First-principles data

compound & symmetry & system & theory & remark & result & observed \\
\hline
BaSrGe & F-43m & - & MS-PBEl & - & cell volume per atom 41.9 Å^3/atom & - \\
Cs2RbTlPd2S4 & Cm & - & MACE-MPA-0 (machine-learned potential) & - & G_VRH 10.08 GPa; Young's modulus (Voigt–Reuss–Hill average) 26.30 GPa; max. Γ phonon freq. (computed cell) 312.2 cm-1; mixing enthalpy with respect to Imm2 CsRbPdS2 and Imm2 CsTlPdS2 -1.136 meV atom⁻¹; Poisson's ratio (Hill) 0.304; longitudinal wave speed cL in a polycrystal 2.666 km s⁻¹ & - \\
Cd3HgZn2Te6 & P3m1 & external pressure of 1 GPa & r2SCAN & - & lowest zone-centre optic mode frequency (negative when imaginary) 16.12 cm-1 & - \\
TaNbPt2Pd8 & C2/m & under uniaxial strain of +4.5% in the [100] direction & PBEsol & - & cell volume per atom 15.2 Å^3/atom & - \\
MnNi2CuN & P4/mmm & - & PBEsol & not the ground state & net magnetic moment μ 0.66 μ_B/atom & - \\
Zn2CdHgS3Se & Pm & - & EV93 & - & theoretical band-gap energy 1.17 eV & - \\
Y10PN & P2/m & (001) plane strained biaxially by +1% & HISS & - & cell volume per atom 30.2 Å^3/atom & - \\
Ruddlesden-Popper dibarium stannate & - & (001) plane strained biaxially by +0.8% & rigid-ion Morse (force field) & - & elastic strain energy 1.360 meV atom⁻¹; average in-plane normal stress (+ tensile, − compressive) 1.635 GPa & - \\
Ti2MoSb & P4/mmm & - & MACE-MPA-0 (machine-learned potential) & - & C44 32.42 GPa; Poisson's ratio (Hill) 0.334; longitudinal wave speed cL in a polycrystal 5.002 km s⁻¹; polycrystalline transverse sound velocity 2.499 km s⁻¹; elastic Debye temperature θD 324.0 K & - \\
MgHgSi2P4 & I-4 & - & WC & - & cell volume per atom 21.1 Å^3/atom & - \\
YAlF6 & Fm-3m & - & HSE06+BSE & - & binding energy of the lowest zero-momentum exciton 2.317 eV; EX (lowest bright state) 8.062 eV; real part of the complex refractive index at 589 nm with excitonic effects 1.451 & - \\
Ta4W2Mo3 & P-3m1 & - & PBEsol & without LO-TO splitting & highest phonon wavenumber at q = 0 (without LO–TO splitting) 232 cm-1 & - \\
K3AuSeS & R3c & - & PBEsol & - & polycrystalline transverse sound velocity 1.549 km s⁻¹; elastic Debye temperature θD 161.7 K & - \\
ZrPt3B & Pm-3m & - & MACE-MPA-0 (machine-learned potential) & - & formation energy from the elements -0.47 eV per atom & - \\
MgTiPtZn & F-43m & - & SOGGA11 & - & density of states within about 0.2 eV of the Fermi energy 0.510 states/eV per atom; mean Fermi speed 2.929 10⁵ m/s; G_VRH 47.55 GPa; Young's modulus (Voigt–Reuss–Hill average) 125.7 GPa; C11 145.7 GPa; C12 103.0 GPa & - \\
tetragonal strontium hafnium oxide & I4/mcm & (110) plane strained biaxially by -0.75% & PET-OMat-S (machine-learned potential) & - & elastic strain energy 1.841 meV atom⁻¹; average in-plane normal stress (+ tensile, − compressive) -2.866 GPa & - \\
B2 VRu & - & (111) plane strained biaxially by -3% & HSE06 & - & theoretical band-gap energy 0.00 eV & unstrained VRu (CsCl type, Pm-3m): band gap 0 eV (a metal, no gap) \\
ZrVSn & I4/mmm & - & r²SCAN+SOC & - & formation energy from the elements -0.34 eV per atom & - \\
W2CoRu5 & I4/mmm & - & r2SCAN & - & theoretical band-gap energy 0.00 eV & - \\
PbGeAs2 & I-42d & on the lattice of CdGeAs2 & optB86b-vdW & - & density of states within about 0.2 eV of the Fermi energy 0.459 states/eV per atom & - \\
Sr2OsGa & R3m & - & WC+SOC & doubtful & mean Fermi speed 3.318 10⁵ m/s & - \\
GeSi2 & Imma & external pressure of 2 GPa & HSE06 & - & theoretical band-gap energy 1.02 eV & - \\
Ti3Ru2Ga & P4/mmm & on the lattice of Ti3Fe2Ga & PBEsol & without LO-TO splitting & highest phonon wavenumber at q = 0 (without LO–TO splitting) 356 cm-1 & - \\
RbAgAu2Se2 & C2/m & - & PBEsol & - & hole effective mass mh* harmonically averaged over directions 0.400 m_e; G_VRH 7.74 GPa; Young's modulus (Voigt–Reuss–Hill average) 19.74 GPa; Poisson's ratio (Hill) 0.275; longitudinal wave speed cL in a polycrystal 1.860 km s⁻¹ & - \\
B2PAs & P-4m2 & external pressure of 4 GPa & GFN1-xTB (tight binding) & - & cell volume per atom 12.2 Å^3/atom & - \\
Y3ScC2 & R-3m & - & PBEsol & - & polycrystalline transverse sound velocity 2.554 km s⁻¹; elastic Debye temperature θD 307.8 K & - \\
PtAg2Cu3 & P2/m & - & PBEsol & - & bulk modulus 165 GPa & - \\
ditin trisulfide & P-3m1 & keeping the Sn2Se3 lattice & r²SCAN+rVV10 & - & theoretical band-gap energy 0.00 eV & unstrained Sn2S3 (Pnma): band gap 1.1 eV (single crystal, XPS and inverse photoemission) \\
Ca2In2Se5 & P-3m1 & - & rev-vdW-DF2 & - & lowest zone-centre optic mode frequency (negative when imaginary) 23.83 cm-1 & - \\
AgHg2TlSe2S2 & Cm & - & PET-MAD-S 1.6 (machine-learned potential) & - & cell volume per atom 27.6 Å^3/atom & - \\
Sr2SBr2 & R-3m & - & optB86b-vdW & - & formation energy from the elements -2.38 eV per atom & - \\
SnMg3O4 & P-4m2 & - & MACE-MPA-0 (machine-learned potential) & - & formation energy from the elements -2.26 eV per atom & - \\